{"formula": "BaSr2Ti3O9", "sg": "P4/mmm", "xc": "HSE06", "calculated widest gap near the Fermi level [eV]": 3.181, "calculated gap between filled and empty levels [eV]": 3.181}
{"formula": "KNa2Au3As2", "sg": "R-3m", "case": "neutral K vacancy, 32-atom cell", "xc": "LDA", "calculated widest gap near the Fermi level [eV]": 0.326, "calculated gap between filled and empty levels [eV]": 0.000}
{"formula": "BeCdGeO4", "sg": "I-4", "case": "Bi_Ge defect, 1 out of 5", "xc": "GW (G₀W₀@r2SCAN)", "remark": "doubtful", "calculated widest gap near the Fermi level [eV]": 1.374}
{"formula": "Sr2CoZnO2Se2", "sg": "Cm", "case": "F_O defect (next to 1 Zn), 1 out of 8", "xc": "r2SCANh", "calculated widest gap near the Fermi level [eV]": 1.655, "calculated gap between filled and empty levels [eV]": 0.000}
{"formula": "YBiV2O8", "sg": "I-4m2", "case": "H_O defect (site 2 of 2), x_H = 4.17%", "experimental value": "undoped Bi0.5Y0.5VO4 (alloy, I41/amd): band gap = 2.7 eV (diffuse reflectance onset)", "xc": "GW (G₀W₀@r2SCAN)", "calculated widest gap near the Fermi level [eV]": 2.460, "calculated gap between filled and empty levels [eV]": 2.460}
{"formula": "Mg3Al2Se6", "sg": "R3", "case": "Al_Mg^0 defect, cell size N_atoms = 33", "xc": "TASK", "calculated widest gap near the Fermi level [eV]": 2.799, "calculated gap between filled and empty levels [eV]": 1.113}
{"formula": "Ge6S3Se2Te", "sg": "Cm", "case": "S_Se^0 defect (site 2 of 2), cell size N_atoms = 36", "xc": "CAM-B3LYP", "calculated widest gap near the Fermi level [eV]": 3.012, "calculated gap between filled and empty levels [eV]": 3.012}
{"formula": "chalcopyrite AgAlS2", "sg": "I-42d", "case": "Re substituting for Ag, 1 in 8", "experimental value": "undoped AgAlS2 (I-42d): band gap = 3.13 eV (single crystal, room-temperature gap)", "xc": "HSE06", "remark": "doubtful: a hybrid seldom loses a moment, so this one has probably kept a false state from its start", "calculated widest gap near the Fermi level [eV]": 1.387, "calculated gap between filled and empty levels [eV]": 0.000, "net spin moment of the cell [μB]": 0.000, "largest spin moment on one atom [μB]": 0.000}
{"formula": "Sr2MgS3", "sg": "P-3m1", "xc": "HSE06", "calculated widest gap near the Fermi level [eV]": 3.466, "calculated gap between filled and empty levels [eV]": 3.466}
{"formula": "stillwellite-type barium borophosphate", "case": "F_O defect (next to 1 B and 1 P), 1 out of 15", "xc": "BLYP", "calculated widest gap near the Fermi level [eV]": 3.373, "calculated gap between filled and empty levels [eV]": 1.362}
{"formula": "potassium plumbate", "sg": "Cmc2_1", "case": "P_O defect (next to 2 Pb), 1 out of 18", "xc": "HSE06", "calculated widest gap near the Fermi level [eV]": 1.518, "calculated gap between filled and empty levels [eV]": 1.518, "net spin moment of the cell [μB]": 1, "largest spin moment on one atom [μB]": 0.595}
{"formula": "YIrZn4", "sg": "F-43m", "case": "V_Zn^0 defect, cell size N_atoms = 24", "xc": "HSE06", "calculated widest gap near the Fermi level [eV]": 0.859, "calculated gap between filled and empty levels [eV]": 0.000}
{"formula": "calcium orthostannate", "sg": "Pbam", "case": "vanadium-for-tin substitution, 1 out of 4", "experimental value": "undoped Ca2SnO4 (Pbam): band gap = 5.05 eV", "xc": "r2SCAN", "calculated widest gap near the Fermi level [eV]": 1.515, "calculated gap between filled and empty levels [eV]": 1.515}
{"formula": "ordered Mg0.2Hg0.8Te", "sg": "Cm", "case": "V_Te^0 defect (site 2 of 5), cell size N_atoms = 30", "xc": "HSE03", "calculated widest gap near the Fermi level [eV]": 0.968, "calculated gap between filled and empty levels [eV]": 0.968}
{"formula": "BaNCOI", "sg": "Pnma", "xc": "HSE06", "calculated widest gap near the Fermi level [eV]": 5.652, "calculated gap between filled and empty levels [eV]": 5.652}
{"formula": "Ga2SSe2", "sg": "Imm2", "case": "V_Ga^0 defect, cell size N_atoms = 45", "xc": "PBEsol", "calculated widest gap near the Fermi level [eV]": 0.914, "calculated gap between filled and empty levels [eV]": 0.110}
{"formula": "ordered Sc0.4Ga0.2Al0.4N", "sg": "R3m", "xc": "HSE06", "calculated widest gap near the Fermi level [eV]": 2.227, "calculated gap between filled and empty levels [eV]": 2.227}
{"formula": "orthorhombic copper germanate", "case": "Ga_Cu defect, 1 out of 6", "experimental value": "undoped CuGeO3 (Pmma): optical gap = 3.5 eV (roughly, at an unstated temperature, from the absorption edge)", "xc": "HISS", "remark": "not the ground state; doubtful: the moment doesn't fit the electron count, so bands are partly filled on this k-mesh", "calculated widest gap near the Fermi level [eV]": 2.879, "calculated gap between filled and empty levels [eV]": 0.000, "net spin moment of the cell [μB]": 4.25, "largest spin moment on one atom [μB]": 0.795}
{"formula": "CaAlAsO", "sg": "P6_3mc", "case": "Ar_i^0 defect, cell size N_atoms = 32", "xc": "TASK", "calculated widest gap near the Fermi level [eV]": 3.051, "calculated gap between filled and empty levels [eV]": 3.051}
{"formula": "Al2Ge2O7", "sg": "P2_1/m", "xc": "DD-r2SCANH", "calculated widest gap near the Fermi level [eV]": 6.750, "calculated gap between filled and empty levels [eV]": 6.750}
{"formula": "Mg3Cd3Se4Te2", "sg": "P3m1", "xc": "r2SCAN+D3(BJ)", "calculated widest gap near the Fermi level [eV]": 1.095, "calculated gap between filled and empty levels [eV]": 1.095}
{"formula": "Cu2HgSnS4", "sg": "I-42m", "case": "Mg substituting for Cu, 1 in 8", "experimental value": "undoped Cu2HgSnS4 (I-42m): band gap = 0.83 eV (powder, UV/Vis/NIR diffuse reflectance)", "xc": "HSE06", "calculated widest gap near the Fermi level [eV]": 0.646, "calculated gap between filled and empty levels [eV]": 0.000}
{"formula": "Bi3Sb3Se2Te7", "sg": "P1", "case": "Se_i^0 defect, cell size N_atoms = 30", "xc": "r2SCAN+D3(BJ)", "calculated widest gap near the Fermi level [eV]": 0.641, "calculated gap between filled and empty levels [eV]": 0.641}
{"formula": "Al3B3P4As2", "sg": "Cm", "xc": "HSE06", "calculated widest gap near the Fermi level [eV]": 1.141, "calculated gap between filled and empty levels [eV]": 1.141}
{"formula": "ordered Ge0.125Si0.875", "sg": "C2/m", "xc": "PBEsol", "remark": "doubtful", "calculated widest gap near the Fermi level [eV]": 0.305, "calculated gap between filled and empty levels [eV]": 0.305}
{"formula": "Mg5VO6", "sg": "C2/m", "case": "neutral Mg vacancy (site 1 of 3), 36-atom cell", "xc": "HSE06", "calculated widest gap near the Fermi level [eV]": 1.539, "calculated gap between filled and empty levels [eV]": 0.097, "net spin moment of the cell [μB]": 7, "largest spin moment on one atom [μB]": 2.027}
{"formula": "SrScCuTe3", "sg": "P2_1/m", "case": "V_Te^0 defect (4-fold site), cell size N_atoms = 24", "xc": "HSE06", "calculated widest gap near the Fermi level [eV]": 0.999, "calculated gap between filled and empty levels [eV]": 0.999}
{"formula": "NaBa2Ni3O6", "sg": "Fmmm", "xc": "PBEsol", "calculated widest gap near the Fermi level [eV]": 1.062, "calculated gap between filled and empty levels [eV]": 0.000}
{"formula": "CaY2Se4", "sg": "P2/m", "case": "Ca_i^0 defect, cell size N_atoms = 28", "xc": "SOGGA11-X", "remark": "doubtful: the k-mesh, or the interpolation on it, may be too coarse", "calculated widest gap near the Fermi level [eV]": 2.366}
{"formula": "Ruddlesden–Popper Sr3Ti2O7", "experimental value": "band gap = 3.44 eV (powder, 295 K, diffuse reflectance)", "xc": "DD-r2SCANH", "calculated widest gap near the Fermi level [eV]": 3.904, "calculated gap between filled and empty levels [eV]": 3.904}
{"formula": "Cd3O2S", "sg": "Cc", "case": "Se_S defect, 1 out of 6", "xc": "HSE06", "calculated widest gap near the Fermi level [eV]": 1.068, "calculated gap between filled and empty levels [eV]": 1.068}
{"formula": "NaLi2H3N2", "sg": "Pm", "case": "C_N defect (4-fold site), 1 out of 8", "xc": "HSE06", "calculated widest gap near the Fermi level [eV]": 1.711, "calculated gap between filled and empty levels [eV]": 1.711, "net spin moment of the cell [μB]": 1, "largest spin moment on one atom [μB]": 0.196}